Calculated properties

rhombohedral HfNb₄C₅ (R-3m)
functional: r2SCAN
calculated density: 8.839 g/cm³
average nearest-neighbour interatomic distance: 2.246 Å
lattice parameter a: 3.190 Å
length of lattice vector c: 39.03 Å
average distance from the Nb site to its 6 nearest neighbors: 2.248 Å

rhombohedral As₄Te₃ (R-3m), -0.8% biaxial strain in the (0001) plane
functional: r2SCAN
lattice parameter a: 3.963 Å
length of lattice vector c: 41.08 Å
calculated density: 6.085 g/cm³
average nearest-neighbour interatomic distance: 2.770 Å
shortest Te–X distance (X in the first shell): 2.804 Å
distance from Te to its farthest first-shell neighbor: 2.971 Å

triclinic C₁₀H₈Cl₂CuI₂N₂ (P-1), +1% uniaxial strain along [100]
functional: r2SCAN
remark: doubtful: the result may have an error that comes from the set-up or the analysis
effective mass of electrons: 4.30 m_e

tetragonal Sc₂CoAl₄Ge₂ (I4/mmm), -3.6% biaxial strain in the (100) plane, other dimensions held
functional: HSE06
DOS near EF (about ±0.2 eV): 0.193 states/eV per atom
strain energy: 39.99 meV per atom
mean in-plane stress (negative in compression): -11.63 GPa

HgInPTe (R3m)
functional: HSE06
remark: doubtful: it includes the strain energy of another functional's geometry
formation energy: -0.2 eV atom⁻¹

monoclinic ordered Al₀.₅Ga₀.₅Te (Cm), -1.5% biaxial strain in the (001) plane
functional: LDA
remark: doubtful
effective mass of electrons: 0.26 m_e

monoclinic Cr₂W₅ (C2/m)
functional: r2SCAN
lattice parameter a: 9.747 Å
b lattice parameter: 3.093 Å
length of lattice vector c: 6.915 Å
calculated density: 16.48 g/cm³
average nearest-neighbour interatomic distance: 2.648 Å
lattice parameter β (conventional cell): 98.38 °

tetragonal Zr₄RuCo (I422)
functional: MS2
DOS near EF (about ±0.2 eV): 0.922 states/eV per atom

trigonal Pb₃In₂Zn₂P₄ (P-3m1), on the lattice of Pb3Ag2Zn2P4
functional: AM05
DOS near EF (about ±0.4 eV): 0.239 states/eV per atom

monoclinic MgSn₃PbSe₅ (Cm), +1% uniaxial strain along [001]
functional: optPBE-vdW
average volume per atom: 28 Å^3/atom

monoclinic ScIn₂SiS₂ (C2/c), at 2 GPa
functional: revTPSS
DOS near EF (about ±0.4 eV): 0.274 states/eV per atom

γ-manganous sulfide (P6₃mc), spins up-down-up-down
functional: HSE06
total magnetic moment per atom: 0.0 μB/atom

A15 Ta3Au (Pm-3n), -3% biaxial strain in the (111) plane
functional: PET-OMat-S (machine-learned potential)
average volume per atom: 18 Å^3/atom
experiment: unstrained Ta3Au (Pm-3n): volume = 17.78 Å³/atom (diffraction)

Na2ScBiSe2S2 (P2/m)
functional: HSE06+BSE
median of the energy distribution of optical transitions: 4.363 eV

Ag2TlNbO4 (I-42m)
functional: r2SCAN
remark: doubtful: it relaxed to a cell whose proportions differ from the given one's by over 8%
directional harmonic mean hole mass ⟨1/mh*⟩⁻¹: 1.669 m_e

hexagonal boron monophosphide (P6₃/mmc)
functional: rev-vdW-DF2
computed direct band gap: 0.834 eV
experiment: BP (F-43m): smallest direct gap = 4.25 eV (film, photo- and electroreflectance)